Compound; Functional; Formation energy [eV/atom]; experiment
scheelite strontium tungsten oxide; DFT (r2SCAN); -2.9; formation enthalpy = -1639 kJ/mol, or -2.832 eV/atom (298 K, Barin's thermochemical tables)